As measured, Ba3SiO5 (I4/mcm) has a volume of 16.62 Å³/atom (diffraction). When Ba₃SiO₅ (I4/mcm, No. 140) is calculated with rigid-ion Morse (force field), the mean atomic volume is 17.0 A^3/atom.

When InGaAl2Sb4 (Cm) is calculated with GGA-PBEsol, the mean atomic volume is 30.4 A^3/atom.

When PbRb₄Cl₆ (R3̄c, No. 167) is calculated with GGA-PBE, the mean atomic volume is 35.6 A^3/atom.

We ran PBE+D3 on Ge₂CO₂ (I4̄m2, No. 119) and found that its mean atomic volume is 12.4 A^3/atom.

When NiCoB₂ (C2/m, No. 12) is calculated with PET-OMAD-S (machine-learned potential), the mean atomic volume is 7.7 A^3/atom.

When V2O5 (Pmmn) is measured, the volume is 12.91 Å³/atom (diffraction). We ran PBE+D3(BJ) on shcherbinaite (V₂O₅) and found that its mean atomic volume is 12.9 A^3/atom.

As measured, RbBr (Fm-3m) has a volume of 40.65 Å³/atom (diffraction). When RbBr (Pm3̄m, No. 221) is calculated with DFT-LDA, the mean atomic volume is 31.3 A^3/atom.

When Al₂GaIn₃As₆ (Pm, No. 6) is calculated with r2SCAN meta-GGA, the mean atomic volume is 25.5 A^3/atom.